Relaxed structures from a DFT study of Au on Sb's site in Sb2Se3 (Pnma)

They can include metastable forms and reference structures, such as a clean host or a free molecule. Learned potentials proposed many of the starting structures, and made any amorphous part.

A periodic cell (1 Au, 23 Sb and 36 Se atoms, charge +2), relaxed in HSE06 with forces of up to 0.14 eV/Å left:
60
Lattice="0 0 -11.609 0 -11.9659 0 -12.0115 0 0" pbc="T T T"
Sb -4.331 -9.014 -11.272
Sb -4.317 -0.889 -11.281
Sb -4.204 -4.951 -11.101
Se -10.486 -5.05 -10.997
Se -10.615 -9.281 -10.661
Se -10.697 -0.761 -10.712
Se -6.662 -4.966 -10.324
Se -6.652 -8.919 -10.167
Se -6.639 -1.006 -10.175
Se -3.43 -10.937 -9.525
Sb -11.647 -7.097 -9.543
Se -3.474 -3.001 -9.454
Sb -11.662 -2.949 -9.539
Se -3.484 -6.915 -9.447
Au -11.559 -10.997 -9.109
Se -9.503 -6.989 -8.008
Se -9.501 -3.059 -8.029
Sb -5.515 -10.922 -7.876
Sb -5.578 -6.94 -7.808
Sb -5.575 -2.928 -7.812
Se -0.423 -0.809 -7.563
Se -8.848 -10.984 -7.45
Se -0.419 -9.223 -7.522
Se -0.649 -5.003 -7.272
Se -4.364 -0.973 -6.551
Se -4.381 -8.907 -6.541
Se -4.482 -4.926 -6.435
Sb -10.294 -5.035 -6.244
Sb -10.234 -1.149 -6.157
Sb -10.226 -8.927 -6.12
Se -7.502 -10.991 -5.49
Sb -1.77 -10.968 -5.271
Sb -1.791 -6.856 -5.34
Sb -1.8 -3.075 -5.272
Se -7.547 -6.963 -5.209
Se -7.545 -3.009 -5.22
Se -11.419 -7.023 -4.388
Se -11.411 -2.981 -4.362
Se -11.398 -11.004 -4.315
Sb -6.406 -4.987 -3.853
Sb -6.556 -8.825 -3.666
Sb -6.561 -1.123 -3.707
Se -2.502 -8.956 -3.595
Se -2.438 -4.986 -3.552
Se -2.506 -1.021 -3.549
Se -8.565 -4.962 -2.287
Se -8.703 -9.019 -2.214
Se -8.695 -0.918 -2.223
Sb -0.408 -9.021 -1.973
Sb -0.378 -0.955 -1.953
Se -5.523 -7.073 -1.724
Sb -0.147 -4.997 -1.721
Se -5.522 -2.861 -1.712
Se -5.455 -10.94 -1.453
Se -1.643 -10.965 -0.722
Se -1.528 -6.96 -0.662
Se -1.496 -3.013 -0.647
Sb -7.817 -6.925 -0.49
Sb -7.815 -2.989 -0.494
Sb -7.811 -10.955 -0.334

A periodic cell (1 Au, 23 Sb and 36 Se atoms, charge +1, net moment 1 μB), relaxed in HSE06:
60
Lattice="0 0 -11.609 0 -11.9659 0 -12.0115 0 0" pbc="T T T"
Sb -4.21 -8.943 -11.166
Sb -4.271 -4.952 -11.178
Sb -4.262 -0.977 -11.166
Se -10.411 -1.407 -11.091
Se -10.546 -5.063 -10.811
Se -10.279 -8.739 -10.689
Au -11.406 -11.067 -10.591
Se -6.553 -8.965 -10.123
Se -6.602 -4.98 -10.08
Se -6.609 -1 -10.113
Sb -11.763 -3.03 -9.656
Se -3.463 -10.954 -9.379
Se -3.447 -6.966 -9.363
Sb -11.849 -6.933 -9.444
Se -3.461 -2.975 -9.368
Se -9.638 -10.242 -8.961
Se -9.644 -3.028 -7.967
Se -9.61 -6.912 -7.945
Sb -5.582 -10.922 -7.815
Sb -5.565 -6.934 -7.781
Sb -5.579 -2.967 -7.801
Se -0.774 -9.015 -7.274
Se -0.73 -0.941 -7.186
Se -0.681 -4.987 -7.141
Se -4.482 -8.948 -6.395
Se -4.459 -4.942 -6.392
Se -4.486 -0.947 -6.416
Sb -10.432 -8.902 -6.299
Sb -10.268 -5.003 -6.204
Sb -10.455 -1.204 -6.099
Sb -1.739 -7.01 -5.401
Sb -1.798 -11.015 -5.31
Sb -1.824 -2.972 -5.319
Se -7.615 -11.011 -5.179
Se -7.562 -7.009 -5.172
Se -7.562 -3.013 -5.165
Se -11.347 -7.124 -4.362
Se -11.384 -2.939 -4.342
Se -11.472 -10.973 -4.192
Sb -6.453 -9.024 -3.858
Sb -6.415 -1.006 -3.85
Sb -6.435 -5.006 -3.778
Se -2.547 -8.963 -3.483
Se -2.32 -5.001 -3.536
Se -2.526 -1.011 -3.471
Se -8.525 -8.974 -2.183
Sb -0.347 -9.047 -2.163
Se -8.548 -4.994 -2.195
Se -8.5 -0.996 -2.197
Sb -0.313 -1.084 -2.006
Sb -0.3 -5.031 -1.773
Se -5.333 -10.96 -1.476
Se -5.322 -6.959 -1.508
Se -5.339 -3 -1.492
Se -1.343 -11.041 -0.559
Se -1.552 -3.045 -0.604
Se -1.437 -7.008 -0.545
Sb -7.666 -10.978 -0.415
Sb -7.659 -6.98 -0.446
Sb -7.704 -2.98 -0.438

A periodic cell (1 Au, 23 Sb and 36 Se atoms), relaxed in HSE06:
60
Lattice="0 0 -11.609 0 -11.9659 0 -12.0115 0 0" pbc="T T T"
Sb -4.256 -8.941 -11.156
Sb -4.287 -4.971 -11.185
Sb -4.259 -0.993 -11.154
Se -10.407 -8.653 -10.983
Se -10.457 -1.345 -10.991
Se -10.55 -5.014 -10.871
Au -11.046 -10.98 -10.357
Se -6.614 -8.973 -10.125
Se -6.627 -4.991 -10.099
Se -6.615 -1.002 -10.125
Sb -11.783 -6.963 -9.592
Sb -11.812 -3.061 -9.618
Se -3.477 -10.963 -9.38
Se -3.49 -6.979 -9.369
Se -3.489 -2.981 -9.372
Se -9.621 -10.975 -8.297
Se -9.632 -6.945 -7.978
Se -9.641 -3.048 -8.02
Sb -5.6 -10.941 -7.811
Sb -5.604 -6.948 -7.769
Sb -5.599 -2.964 -7.764
Se -0.747 -9.004 -7.241
Se -0.743 -0.959 -7.231
Se -0.713 -4.974 -7.119
Sb -10.366 -9.006 -6.365
Se -4.481 -8.954 -6.415
Se -4.464 -4.957 -6.416
Sb -10.339 -0.981 -6.423
Se -4.48 -0.955 -6.41
Sb -10.312 -4.996 -6.173
Sb -1.719 -7.008 -5.346
Sb -1.717 -2.914 -5.342
Se -7.577 -11.015 -5.169
Sb -1.74 -10.945 -5.213
Se -7.558 -7.016 -5.161
Se -7.555 -3.034 -5.164
Se -11.344 -7.051 -4.346
Se -11.363 -2.917 -4.322
Se -11.389 -10.962 -4.206
Sb -6.417 -9.021 -3.843
Sb -6.435 -5.021 -3.777
Sb -6.419 -1.03 -3.835
Se -2.472 -4.976 -3.562
Se -2.468 -9 -3.403
Se -2.459 -0.931 -3.388
Se -8.516 -8.979 -2.209
Se -8.549 -4.996 -2.196
Se -8.518 -1.013 -2.201
Sb -0.198 -1.068 -2.052
Sb -0.225 -8.871 -2.019
Sb -0.41 -4.974 -1.96
Se -5.369 -10.973 -1.495
Se -5.36 -6.974 -1.476
Se -5.369 -3.005 -1.477
Se -1.534 -6.947 -0.606
Se -1.519 -2.99 -0.62
Sb -7.703 -10.982 -0.444
Se -0.947 -10.96 -0.405
Sb -7.714 -7.002 -0.421
Sb -7.718 -3.006 -0.411

A periodic cell (1 Au, 23 Sb and 36 Se atoms, charge -1, net moment 1 μB), relaxed in HSE06:
60
Lattice="0 0 -11.609 0 -11.9659 0 -12.0115 0 0" pbc="T T T"
Sb -4.241 -8.943 -11.164
Sb -4.286 -4.969 -11.197
Sb -4.245 -0.988 -11.16
Se -10.36 -8.639 -11.084
Se -10.414 -1.362 -11.101
Se -10.524 -5.018 -10.902
Au -11.029 -10.978 -10.341
Se -6.609 -8.969 -10.133
Se -6.614 -4.986 -10.094
Se -6.612 -1.002 -10.136
Sb -11.724 -3.034 -9.663
Sb -11.704 -6.988 -9.645
Se -3.487 -10.961 -9.38
Se -3.484 -6.979 -9.373
Se -3.482 -2.973 -9.375
Se -9.632 -10.977 -8.172
Se -9.601 -6.968 -7.977
Se -9.612 -3.021 -8.011
Sb -5.613 -10.935 -7.807
Sb -5.603 -6.939 -7.789
Sb -5.598 -2.965 -7.787
Se -0.717 -8.999 -7.218
Se -0.719 -0.972 -7.202
Se -0.707 -4.975 -7.145
Se -4.473 -8.949 -6.433
Se -4.462 -4.951 -6.434
Sb -10.312 -0.959 -6.375
Se -4.477 -0.953 -6.428
Sb -10.329 -9.04 -6.339
Sb -10.334 -5.006 -6.17
Sb -1.718 -7.016 -5.354
Sb -1.731 -10.949 -5.255
Sb -1.72 -2.914 -5.34
Se -7.536 -7.02 -5.153
Se -7.534 -3.026 -5.156
Se -7.536 -11.009 -5.15
Se -11.376 -7.01 -4.305
Se -11.395 -2.97 -4.269
Se -11.388 -10.966 -4.235
Sb -6.373 -9.009 -3.832
Sb -6.421 -5.019 -3.766
Sb -6.372 -1.037 -3.833
Se -2.518 -4.983 -3.562
Se -2.493 -8.992 -3.447
Se -2.488 -0.941 -3.436
Se -8.483 -8.975 -2.219
Se -8.548 -4.994 -2.214
Se -8.486 -1.009 -2.216
Sb -0.294 -8.903 -1.973
Sb -0.428 -4.974 -2.014
Sb -0.269 -1.042 -1.999
Se -5.353 -10.968 -1.487
Se -5.341 -6.964 -1.481
Se -5.354 -3.007 -1.485
Se -1.547 -6.956 -0.602
Se -1.536 -2.985 -0.626
Sb -7.695 -10.979 -0.442
Se -1.103 -10.957 -0.404
Sb -7.718 -7.008 -0.427
Sb -7.726 -2.984 -0.427

A periodic cell (1 Au, 23 Sb and 36 Se atoms, charge -2), relaxed in HSE06:
60
Lattice="0 0 -11.609 0 -11.9659 0 -12.0115 0 0" pbc="T T T"
Se -10.429 -1.431 -11.261
Sb -4.256 -8.955 -11.183
Se -10.376 -8.624 -11.21
Sb -4.276 -4.958 -11.165
Sb -4.258 -0.955 -11.186
Se -10.554 -5.028 -10.866
Au -10.372 -11.022 -10.579
Se -6.628 -8.96 -10.129
Se -6.612 -4.977 -10.077
Se -6.628 -0.996 -10.138
Sb -11.654 -7.043 -9.589
Sb -11.666 -3.008 -9.597
Se -3.528 -10.951 -9.372
Se -3.491 -6.97 -9.356
Se -3.488 -2.964 -9.363
Se -9.569 -10.979 -7.953
Se -9.575 -2.987 -7.975
Se -9.57 -7.01 -7.944
Sb -5.662 -10.926 -7.807
Sb -5.619 -6.924 -7.806
Sb -5.611 -2.961 -7.801
Se -0.679 -8.996 -7.177
Se -0.681 -4.986 -7.201
Se -0.685 -0.985 -7.17
Se -4.495 -8.943 -6.452
Se -4.49 -4.941 -6.429
Se -4.496 -0.94 -6.442
Sb -10.292 -0.943 -6.26
Sb -10.296 -9.079 -6.234
Sb -10.368 -5.02 -6.135
Sb -1.746 -7.034 -5.362
Sb -1.749 -10.96 -5.32
Sb -1.752 -2.916 -5.337
Se -7.49 -10.999 -5.101
Se -7.53 -7.028 -5.127
Se -7.526 -3.005 -5.133
Se -11.419 -10.978 -4.254
Se -11.439 -6.964 -4.25
Se -11.452 -3.022 -4.218
Sb -6.325 -8.994 -3.795
Sb -6.426 -5.015 -3.759
Sb -6.32 -1.039 -3.807
Se -2.577 -4.984 -3.555
Se -2.556 -8.97 -3.533
Se -2.555 -0.981 -3.524
Se -8.459 -8.973 -2.216
Se -8.564 -4.987 -2.221
Se -8.457 -1.004 -2.217
Sb -0.478 -4.965 -2.036
Sb -0.442 -8.959 -1.908
Sb -0.416 -0.973 -1.922
Se -5.285 -10.956 -1.48
Se -5.341 -6.952 -1.476
Se -5.339 -3.007 -1.48
Se -1.599 -6.975 -0.583
Se -1.59 -2.966 -0.606
Se -1.493 -10.955 -0.505
Sb -7.695 -10.983 -0.436
Sb -7.733 -7.014 -0.43
Sb -7.732 -2.976 -0.437

A periodic cell (1 Au, 23 Sb and 36 Se atoms, charge +4), relaxed in DD-RSH-CAM with forces of up to 0.14 eV/Å left:
60
Lattice="0 0 -11.609 0 -11.9659 0 -12.0115 0 0" pbc="T T T"
Sb -4.293 -8.993 -11.278
Sb -4.277 -0.924 -11.29
Sb -4.172 -4.941 -11.153
Se -11.274 -9.722 -10.892
Se -10.571 -5.056 -10.863
Se -10.644 -0.868 -10.563
Se -6.629 -4.959 -10.343
Se -6.604 -8.903 -10.157
Se -6.601 -1.008 -10.201
Se -3.371 -10.941 -9.558
Sb -11.809 -2.987 -9.588
Sb -11.985 -6.958 -9.462
Se -3.461 -6.902 -9.467
Se -3.44 -2.986 -9.481
Au -11.743 -11.197 -8.977
Se -9.624 -7.106 -8.172
Se -9.561 -3.085 -8.066
Sb -5.465 -10.918 -7.884
Sb -5.57 -6.935 -7.783
Sb -5.539 -2.917 -7.798
Se -8.887 -11.041 -7.476
Se -0.53 -9.304 -7.468
Se -0.72 -5.062 -7.329
Se -0.495 -0.934 -7.325
Se -4.355 -8.901 -6.526
Se -4.323 -0.968 -6.517
Sb -10.263 -5.086 -6.419
Se -4.454 -4.918 -6.41
Sb -10.238 -8.98 -6.189
Sb -10.177 -1.226 -6.118
Se -7.484 -10.981 -5.551
Sb -1.754 -10.983 -5.301
Se -7.569 -6.952 -5.276
Sb -1.919 -6.799 -5.302
Se -7.543 -2.999 -5.265
Sb -1.821 -3 -5.071
Se -11.47 -6.977 -4.472
Se -11.375 -10.981 -4.264
Se -11.356 -3.032 -4.281
Sb -6.431 -4.986 -3.869
Sb -6.541 -1.106 -3.753
Sb -6.586 -8.819 -3.697
Se -2.524 -8.979 -3.552
Se -2.456 -4.96 -3.437
Se -2.403 -0.928 -3.35
Sb -0.217 -8.718 -2.388
Se -8.604 -4.959 -2.292
Se -8.724 -9.003 -2.226
Se -8.672 -0.904 -2.242
Sb -0.073 -1.008 -2.053
Se -5.513 -7.068 -1.765
Se -5.497 -2.86 -1.758
Sb -0.07 -4.952 -1.638
Se -5.439 -10.927 -1.511
Se -1.46 -6.918 -0.683
Se -1.381 -2.935 -0.616
Se -1.015 -10.635 -0.546
Sb -7.788 -6.905 -0.504
Sb -7.776 -2.991 -0.501
Sb -7.762 -10.961 -0.372

A periodic cell (1 Au, 23 Sb and 36 Se atoms, charge +3, net moment 1 μB), relaxed in DD-RSH-CAM with forces of up to 0.15 eV/Å left:
60
Lattice="0 0 -11.609 0 -11.9659 0 -12.0115 0 0" pbc="T T T"
Sb -4.319 -8.996 -11.262
Sb -4.306 -0.888 -11.261
Sb -4.196 -4.939 -11.099
Se -10.498 -5.046 -10.976
Se -10.658 -9.282 -10.656
Se -10.803 -0.763 -10.724
Se -6.663 -4.957 -10.315
Se -6.649 -8.905 -10.153
Se -6.632 -0.993 -10.151
Se -3.39 -10.924 -9.524
Sb -11.688 -7.092 -9.538
Sb -11.726 -2.962 -9.532
Se -3.469 -6.913 -9.442
Se -3.458 -2.986 -9.443
Au -11.612 -10.994 -9.088
Se -9.514 -6.986 -8.015
Se -9.531 -3.051 -8.043
Sb -5.488 -10.916 -7.863
Sb -5.57 -6.941 -7.785
Sb -5.578 -2.916 -7.794
Se -8.864 -11.005 -7.454
Se -0.45 -9.198 -7.489
Se -0.466 -0.818 -7.525
Se -0.688 -5.01 -7.247
Se -4.363 -8.901 -6.503
Se -4.346 -0.967 -6.526
Se -4.471 -4.912 -6.408
Sb -10.299 -5.032 -6.261
Sb -10.213 -8.925 -6.122
Sb -10.242 -1.15 -6.142
Se -7.483 -10.989 -5.521
Sb -1.75 -10.975 -5.287
Sb -1.758 -6.882 -5.288
Sb -1.812 -3.108 -5.25
Se -7.541 -6.956 -5.218
Se -7.538 -3 -5.237
Se -11.374 -11.009 -4.296
Se -11.37 -7.014 -4.342
Se -11.41 -3.004 -4.331
Sb -6.39 -4.976 -3.856
Sb -6.545 -8.823 -3.66
Sb -6.552 -1.107 -3.713
Se -2.485 -8.996 -3.544
Se -2.455 -5.013 -3.517
Se -2.518 -1.003 -3.539
Se -8.579 -4.951 -2.294
Se -8.712 -9.015 -2.217
Se -8.701 -0.909 -2.233
Sb -0.327 -8.995 -1.988
Sb -0.323 -1.012 -2.045
Se -5.513 -7.069 -1.73
Sb -0.125 -5.009 -1.714
Se -5.506 -2.849 -1.719
Se -5.467 -10.936 -1.459
Se -1.574 -10.992 -0.765
Se -1.514 -6.981 -0.656
Se -1.481 -3.01 -0.664
Sb -7.817 -6.912 -0.489
Sb -7.811 -2.985 -0.502
Sb -7.819 -10.947 -0.335

A periodic cell (1 Au, 23 Sb and 36 Se atoms, charge +2), relaxed in DD-RSH-CAM with forces of up to 0.11 eV/Å left:
60
Lattice="0 0 -11.609 0 -11.9659 0 -12.0115 0 0" pbc="T T T"
Sb -4.323 -9.009 -11.273
Sb -4.307 -0.893 -11.282
Sb -4.198 -4.951 -11.104
Se -10.48 -5.053 -10.998
Se -10.606 -9.272 -10.677
Se -10.693 -0.769 -10.736
Se -6.664 -4.965 -10.315
Se -6.653 -8.916 -10.161
Se -6.638 -1.008 -10.17
Se -3.419 -10.937 -9.521
Sb -11.656 -7.098 -9.541
Sb -11.669 -2.949 -9.542
Se -3.477 -6.92 -9.441
Se -3.465 -2.997 -9.448
Au -11.56 -10.996 -9.124
Se -9.499 -6.995 -8.011
Se -9.496 -3.056 -8.034
Sb -5.516 -10.921 -7.877
Sb -5.586 -6.941 -7.804
Sb -5.581 -2.924 -7.808
Se -0.441 -0.814 -7.564
Se -8.848 -10.983 -7.459
Se -0.439 -9.214 -7.52
Se -0.655 -5.002 -7.276
Se -4.38 -8.907 -6.53
Se -4.359 -0.972 -6.543
Se -4.48 -4.923 -6.424
Sb -10.291 -5.034 -6.245
Sb -10.236 -1.149 -6.158
Sb -10.23 -8.925 -6.119
Se -7.497 -10.992 -5.495
Sb -1.777 -10.968 -5.271
Sb -1.796 -6.866 -5.339
Sb -1.805 -3.072 -5.271
Se -7.547 -6.967 -5.219
Se -7.544 -3.006 -5.229
Se -11.412 -7.019 -4.382
Se -11.405 -2.986 -4.357
Se -11.395 -11.006 -4.308
Sb -6.397 -4.989 -3.854
Sb -6.552 -8.834 -3.668
Sb -6.557 -1.115 -3.708
Se -2.513 -8.953 -3.585
Se -2.447 -4.989 -3.546
Se -2.517 -1.022 -3.538
Se -8.577 -4.961 -2.295
Se -8.71 -9.018 -2.217
Se -8.702 -0.918 -2.226
Sb -0.4 -9.023 -1.971
Sb -0.37 -0.956 -1.951
Se -5.512 -7.07 -1.729
Sb -0.138 -4.998 -1.725
Se -5.512 -2.862 -1.717
Se -5.456 -10.939 -1.459
Se -1.646 -10.967 -0.717
Se -1.526 -6.959 -0.654
Se -1.498 -3.016 -0.639
Sb -7.82 -6.923 -0.492
Sb -7.819 -2.99 -0.495
Sb -7.819 -10.954 -0.331

A periodic cell (1 Au, 23 Sb and 36 Se atoms, charge +1, net moment 1 μB), relaxed in DD-RSH-CAM with forces of up to 0.14 eV/Å left:
60
Lattice="0 0 -11.609 0 -11.9659 0 -12.0115 0 0" pbc="T T T"
Sb -4.202 -8.943 -11.168
Sb -4.264 -4.952 -11.177
Sb -4.256 -0.977 -11.165
Se -10.405 -1.417 -11.103
Se -10.548 -5.07 -10.817
Se -10.265 -8.744 -10.683
Au -11.437 -11.08 -10.562
Se -6.554 -8.964 -10.119
Se -6.606 -4.981 -10.075
Se -6.613 -1 -10.108
Sb -11.769 -3.032 -9.66
Se -3.456 -10.953 -9.374
Se -3.438 -6.965 -9.356
Sb -11.856 -6.943 -9.441
Se -3.451 -2.976 -9.361
Se -9.628 -10.228 -8.957
Se -9.636 -3.025 -7.973
Se -9.602 -6.91 -7.948
Sb -5.592 -10.921 -7.818
Sb -5.572 -6.932 -7.779
Sb -5.588 -2.966 -7.801
Se -0.773 -9.014 -7.275
Se -0.732 -0.943 -7.189
Se -0.684 -4.983 -7.146
Se -4.483 -8.947 -6.386
Se -4.461 -4.938 -6.381
Se -4.487 -0.943 -6.409
Sb -10.417 -8.908 -6.303
Sb -10.263 -5.001 -6.199
Sb -10.447 -1.2 -6.102
Sb -1.742 -7.006 -5.401
Sb -1.805 -11.014 -5.311
Sb -1.829 -2.972 -5.321
Se -7.617 -11.014 -5.189
Se -7.561 -7.008 -5.181
Se -7.562 -3.016 -5.173
Se -11.342 -7.121 -4.359
Se -11.381 -2.94 -4.34
Se -11.466 -10.973 -4.19
Sb -6.447 -9.024 -3.862
Sb -6.406 -1.007 -3.855
Sb -6.426 -5.007 -3.776
Se -2.553 -8.959 -3.484
Se -2.325 -4.999 -3.531
Se -2.535 -1.011 -3.47
Se -8.536 -8.975 -2.188
Sb -0.345 -9.047 -2.17
Se -8.558 -4.993 -2.199
Se -8.507 -0.995 -2.205
Sb -0.306 -1.081 -2.007
Sb -0.287 -5.033 -1.769
Se -5.327 -10.959 -1.481
Se -5.318 -6.958 -1.513
Se -5.335 -3 -1.498
Se -1.365 -11.039 -0.57
Se -1.552 -3.046 -0.596
Se -1.437 -7.009 -0.537
Sb -7.67 -10.978 -0.416
Sb -7.666 -6.981 -0.447
Sb -7.711 -2.978 -0.439

A periodic cell (1 Au, 23 Sb and 36 Se atoms), relaxed in DD-RSH-CAM:
60
Lattice="0 0 -11.609 0 -11.9659 0 -12.0115 0 0" pbc="T T T"
Sb -4.25 -8.942 -11.158
Sb -4.282 -4.972 -11.184
Sb -4.253 -0.994 -11.155
Se -10.398 -8.648 -11
Se -10.447 -1.351 -11.006
Se -10.554 -5.013 -10.877
Au -11.047 -10.982 -10.345
Se -6.617 -8.973 -10.119
Se -6.633 -4.991 -10.092
Se -6.619 -1.002 -10.12
Sb -11.792 -6.97 -9.6
Sb -11.823 -3.054 -9.625
Se -3.472 -10.964 -9.376
Se -3.484 -6.978 -9.361
Se -3.483 -2.982 -9.364
Se -9.607 -10.972 -8.279
Se -9.625 -6.949 -7.986
Se -9.634 -3.046 -8.029
Sb -5.611 -10.941 -7.811
Sb -5.614 -6.947 -7.763
Sb -5.608 -2.964 -7.759
Se -0.747 -9.004 -7.244
Se -0.743 -0.957 -7.234
Se -0.715 -4.973 -7.131
Sb -10.36 -9.004 -6.359
Se -4.48 -8.955 -6.407
Se -4.463 -4.957 -6.406
Sb -10.334 -0.983 -6.417
Se -4.48 -0.951 -6.401
Sb -10.306 -4.996 -6.178
Sb -1.722 -7.008 -5.346
Sb -1.723 -2.916 -5.343
Se -7.578 -11.017 -5.177
Sb -1.745 -10.945 -5.214
Se -7.559 -7.016 -5.168
Se -7.556 -3.037 -5.172
Se -11.339 -7.046 -4.338
Se -11.362 -2.922 -4.315
Se -11.382 -10.963 -4.201
Sb -6.407 -9.022 -3.848
Sb -6.426 -5.021 -3.778
Sb -6.408 -1.032 -3.84
Se -2.475 -4.975 -3.555
Se -2.474 -8.996 -3.404
Se -2.466 -0.933 -3.386
Se -8.522 -8.979 -2.218
Se -8.557 -4.995 -2.2
Se -8.524 -1.012 -2.209
Sb -0.219 -8.876 -2.015
Sb -0.402 -4.974 -1.954
Sb -0.194 -1.063 -2.048
Se -5.363 -10.973 -1.502
Se -5.356 -6.974 -1.484
Se -5.366 -3.006 -1.484
Se -1.541 -6.95 -0.598
Se -1.525 -2.988 -0.613
Sb -7.705 -10.981 -0.446
Se -0.968 -10.962 -0.406
Sb -7.721 -7.003 -0.422
Sb -7.725 -3.004 -0.411

A periodic cell (1 Au, 23 Sb and 36 Se atoms, charge -1, net moment 1 μB), relaxed in DD-RSH-CAM:
60
Lattice="0 0 -11.609 0 -11.9659 0 -12.0115 0 0" pbc="T T T"
Sb -4.235 -8.943 -11.165
Sb -4.28 -4.97 -11.195
Sb -4.239 -0.989 -11.16
Se -10.355 -8.634 -11.098
Se -10.408 -1.37 -11.113
Se -10.529 -5.018 -10.907
Au -11.047 -10.98 -10.322
Se -6.612 -8.969 -10.127
Se -6.62 -4.987 -10.086
Se -6.616 -1.002 -10.13
Sb -11.715 -6.993 -9.652
Sb -11.736 -3.031 -9.669
Se -3.482 -10.961 -9.374
Se -3.477 -6.978 -9.364
Se -3.474 -2.974 -9.367
Se -9.614 -10.976 -8.157
Se -9.595 -6.971 -7.985
Se -9.605 -3.02 -8.02
Sb -5.625 -10.935 -7.806
Sb -5.611 -6.938 -7.784
Sb -5.606 -2.964 -7.782
Se -0.717 -9 -7.222
Se -0.709 -4.973 -7.155
Se -0.718 -0.97 -7.205
Se -4.471 -8.949 -6.426
Se -4.461 -4.95 -6.424
Sb -10.307 -0.964 -6.367
Se -4.475 -0.949 -6.419
Sb -10.323 -9.035 -6.33
Sb -10.327 -5.005 -6.175
Sb -1.724 -7.016 -5.356
Sb -1.736 -10.949 -5.256
Sb -1.726 -2.916 -5.341
Se -7.536 -11.012 -5.158
Se -7.537 -7.021 -5.161
Se -7.535 -3.029 -5.165
Se -11.372 -7.007 -4.299
Se -11.393 -2.974 -4.262
Se -11.382 -10.967 -4.229
Sb -6.362 -9.01 -3.838
Sb -6.413 -5.02 -3.768
Sb -6.362 -1.039 -3.838
Se -2.518 -4.982 -3.557
Se -2.499 -8.988 -3.447
Se -2.496 -0.942 -3.434
Se -8.49 -8.975 -2.23
Se -8.557 -4.993 -2.221
Se -8.492 -1.008 -2.224
Sb -0.287 -8.905 -1.97
Sb -0.418 -4.974 -2.01
Sb -0.264 -1.039 -1.998
Se -5.345 -10.968 -1.494
Se -5.336 -6.963 -1.489
Se -5.348 -3.008 -1.493
Se -1.551 -6.957 -0.595
Se -1.539 -2.983 -0.619
Sb -7.695 -10.977 -0.446
Se -1.126 -10.958 -0.407
Sb -7.725 -7.008 -0.429
Sb -7.731 -2.984 -0.428

A periodic cell (1 Au, 23 Sb and 36 Se atoms, charge -2), relaxed in DD-RSH-CAM:
60
Lattice="0 0 -11.609 0 -11.9659 0 -12.0115 0 0" pbc="T T T"
Se -10.43 -1.447 -11.272
Sb -4.246 -8.953 -11.179
Se -10.377 -8.613 -11.221
Sb -4.272 -4.959 -11.165
Sb -4.248 -0.958 -11.182
Se -10.559 -5.03 -10.871
Au -10.39 -11.024 -10.57
Se -6.63 -8.961 -10.124
Se -6.618 -4.977 -10.07
Se -6.63 -0.997 -10.133
Sb -11.67 -7.044 -9.594
Sb -11.681 -3.01 -9.602
Se -3.522 -10.951 -9.364
Se -3.48 -2.965 -9.354
Se -3.484 -6.97 -9.347
Se -9.568 -7.011 -7.952
Se -9.572 -2.988 -7.984
Se -9.551 -10.978 -7.944
Sb -5.674 -10.925 -7.805
Sb -5.628 -6.923 -7.802
Sb -5.62 -2.961 -7.797
Se -0.68 -8.996 -7.18
Se -0.685 -4.985 -7.206
Se -0.685 -0.984 -7.172
Se -4.493 -8.942 -6.446
Se -4.49 -4.939 -6.419
Se -4.495 -0.938 -6.435
Sb -10.287 -0.949 -6.255
Sb -10.291 -9.072 -6.227
Sb -10.362 -5.018 -6.139
Sb -1.752 -7.034 -5.364
Sb -1.754 -10.959 -5.32
Sb -1.759 -2.918 -5.339
Se -7.489 -11.001 -5.107
Se -7.532 -7.029 -5.136
Se -7.528 -3.007 -5.143
Se -11.415 -10.98 -4.249
Se -11.436 -6.962 -4.246
Se -11.448 -3.024 -4.213
Sb -6.314 -8.993 -3.802
Sb -6.419 -5.016 -3.761
Sb -6.309 -1.042 -3.814
Se -2.577 -4.984 -3.551
Se -2.564 -8.969 -3.529
Se -2.562 -0.981 -3.52
Se -8.462 -8.973 -2.225
Se -8.574 -4.986 -2.228
Se -8.461 -1.003 -2.224
Sb -0.467 -4.965 -2.033
Sb -0.434 -8.956 -1.906
Sb -0.407 -0.975 -1.92
Se -5.28 -10.956 -1.487
Se -5.338 -6.951 -1.483
Se -5.335 -3.007 -1.487
Se -1.604 -6.974 -0.576
Se -1.595 -2.965 -0.601
Se -1.49 -10.954 -0.497
Sb -7.687 -10.982 -0.443
Sb -7.741 -7.012 -0.431
Sb -7.739 -2.977 -0.437

A periodic cell (24 Sb and 36 Se atoms), relaxed in HSE06:
60
Lattice="0 0 -11.609 0 -11.9659 0 -12.0115 0 0" pbc="T T T"
Sb -4.284 -8.953 -11.177
Sb -4.289 -4.961 -11.181
Sb -4.279 -0.968 -11.171
Se -10.494 -9.018 -10.952
Se -10.49 -5.022 -10.968
Se -10.479 -1.038 -10.945
Se -6.635 -8.967 -10.125
Se -6.63 -4.977 -10.116
Se -6.636 -0.991 -10.126
Sb -11.631 -11.013 -9.584
Sb -11.623 -7.021 -9.598
Sb -11.624 -3.026 -9.601
Se -3.487 -10.953 -9.392
Se -3.481 -6.969 -9.394
Se -3.481 -2.969 -9.39
Se -9.51 -10.989 -8.018
Se -9.516 -7.002 -8.019
Se -9.52 -3.025 -8.012
Sb -5.599 -10.933 -7.785
Sb -5.594 -6.935 -7.799
Sb -5.598 -2.958 -7.804
Se -0.614 -8.977 -7.282
Se -0.623 -4.998 -7.268
Se -0.621 -1.003 -7.274
Se -4.464 -8.937 -6.441
Se -4.458 -4.945 -6.448
Se -4.467 -0.955 -6.439
Sb -10.272 -9.03 -6.233
Sb -10.273 -5.029 -6.226
Sb -10.283 -1.041 -6.207
Sb -1.723 -10.961 -5.364
Sb -1.722 -6.973 -5.37
Sb -1.724 -2.989 -5.381
Se -7.546 -10.987 -5.167
Se -7.532 -7.009 -5.169
Se -7.536 -3.018 -5.164
Se -11.372 -10.985 -4.333
Se -11.381 -6.989 -4.325
Se -11.38 -2.995 -4.337
Sb -6.408 -8.997 -3.814
Sb -6.42 -5.011 -3.79
Sb -6.411 -1.027 -3.807
Se -2.486 -8.973 -3.581
Se -2.485 -4.981 -3.59
Se -2.486 -0.986 -3.584
Se -8.534 -8.977 -2.223
Se -8.538 -4.991 -2.223
Se -8.535 -0.998 -2.223
Sb -0.385 -8.956 -1.977
Sb -0.372 -4.969 -1.985
Sb -0.39 -0.978 -1.98
Se -5.388 -10.964 -1.483
Se -5.388 -6.964 -1.48
Se -5.397 -2.991 -1.491
Se -1.535 -10.94 -0.639
Se -1.534 -6.951 -0.648
Se -1.537 -2.968 -0.644
Sb -7.741 -10.975 -0.438
Sb -7.746 -7.008 -0.433
Sb -7.748 -2.99 -0.429
